Simulation summary

Crystal; Space group; Case; Theory; Result; lab value
Tc2RuSi2; I4/mmm; -; r2SCAN with the coupling to phonons; Sommerfeld constant γ from r2SCAN 7.39 mJ/(mol K²); -
Sr2Cu2HfS5; No. 12; -; DFT-r2SCAN; "optical permittivity ε_opt 7.21; lowest optical phonon frequency ω_opt(Γ) 46 cm^-1; highest phonon frequency at Γ with the non-analytical term correction 341 cm^-1"; -
TlSbS2; No. 146; -; DFT-r2SCAN; "hole effective mass in the heaviest direction 0.83 m₀; hole DOS mass 2.16 m₀; splitting between the top two valence bands at the VBM 0.24 eV; minimum splitting between the top two valence bands near the VBM 0.01 eV; maximum electron or hole effective mass over all directions 0.83 m₀"; -
K2Na(SCN)3; R3c; -; DFT-r2SCAN; volume per atom 22.5 Å³/atom; -
Mg3ZrHg5; I4mm; -; DFT-PBEsol; "fully quasi-harmonic average linear thermal expansivity at room temperature using the PBEsol functional 26.5 ppm/K; proportion of the expansion from γ > 0 modes offset by γ < 0 modes at room temperature in PBEsol 0.0 %"; -
SrS3; No. 100; -; DFT-r2SCAN; "ρ 3.34 g cm⁻³; formation energy ΔEcp relative to the most competing phases 81 meV/atom"; -
Li2CdTiO4; No. 121; -; DFT-r2SCAN; ΔHf -2.40 eV atom⁻¹; -
NaN3; No. 166; -; DFT-r2SCAN; computed band gap 4.54 eV; -
NiPtCuGa; No. 47; -; DFT-r2SCAN; volume per atom 12.7 Å³/atom; -
rock-salt PbTe; Fm-3m; temperature: 300; Boltzmann equation in PET-OMAD, on a structure that the potential relaxed and DFT didn't; "directionally averaged lattice contribution to the thermal conductivity at room temperature (MLFF + BTE) 2.57 W/mK; κL along the highest-κL direction (BTE, MLIP, 300 K) 2.57 W/mK; phonon thermal conductivity κph in the direction where it is lowest, from the Boltzmann equation with an ML potential at room temperature 2.57 W/mK; max/min LTC anisotropy at room temperature (MLIP-BTE) 1.00; orientation-averaged phonon thermal conductivity at room temperature excluding phonon-isotope scattering (BTE with MLIP force constants) 2.57 W/mK; average phonon broadening relative to mode frequency at room temperature from the BTE with a machine-learning force field 5.4 %"; thermal conductivity = 2 W/(m K) (300 K)
Th3Sb2Te; No. 123; -; DFT-r2SCAN; "ρ 10.21 g cm⁻³; formation energy ΔEcp relative to the most competing phases 93 meV/atom; crystal binding energy relative to isolated atoms 5.25 eV atom⁻¹; D(EF) 0.48 per eV per atom"; -
NaGeTaS5; No. 2; -; r2SCAN+rVV10; volume per atom 23.1 Å³/atom; -